Simulation summary

UBiTe [P4/nmm], +3% biaxial strain in the (001) plane, other dimensions held; DFT (PBEsol); net moment 0.89 μB per atom [measured: unstrained UBiTe (P4/nmm): saturation moment per atom 0.7333 μB (single crystal, along c, 2 K, VSM magnetisation against field)]
trigonal VZrPt2S8 [P3m1, trigonal], pressure: 1.5 GPa; DFT-LDA; net moment 0.09 μB per atom
Mn2FeSn3 [Cmmm]; r2SCAN meta-GGA; net moment 1.43 μB per atom
Heusler FeCo2Ga; WC; net moment 1.25 μB per atom [measured: saturation moment per atom 1.26 μB]
monoclinic MoTlOCl4 [C2, monoclinic]; mBEEF; net moment 0.14 μB per atom
rhombohedral MgMn2C [R3m, rhombohedral]; WC; net moment 1.00 μB per atom
tetragonal Co3Sn2 [P4/mmm, tetragonal]; optPBE-vdW (remark: doubtful); net moment 0.62 μB per atom
orthorhombic Mg3CoO4 [Cmmm, orthorhombic]; WC; net moment 0.37 μB per atom
tetragonal Tl2MnSnTe4 [I-42m, tetragonal], (001) in-plane biaxial strain of +2%; TPSS; net moment 0.00 μB per atom
tetragonal Ru3Co2 [I4/mmm, tetragonal], under uniaxial strain of +2.4% in the [001] direction, other dimensions fixed; HSE06 hybrid DFT (remark: doubtful: the cells may be in different spin or electronic states, so their differences needn't come from the stated change); net moment 1.24 μB per atom
rhombohedral Lu3Fe2Co6Ni [R-3m, rhombohedral]; r2SCAN meta-GGA; net moment 1.10 μB per atom
cubic MnAuCoGe [F-43m, cubic], fixed MnRhCoGe cell; DFT (PBEsol); net moment 1.02 μB per atom
tetragonal CeIrAl4Sn2 [P4/mmm, tetragonal]; HSE12s; net moment 0.11 μB per atom
U2Pt2Sn [P4/mbm], +3% shear strain between [100] and [001]; DFT (PBEsol); net moment 0.73 μB per atom
tetragonal TiNb2Mn3 [P4/mmm, tetragonal], uniaxial strain ε = +3.6% along [001]; MS1; net moment 0.00 μB per atom
trigonal Ca2IrPtO6 [P-3m1, trigonal], fixed Ba2IrPtO6 cell; DFT-LDA; net moment 0.00 μB per atom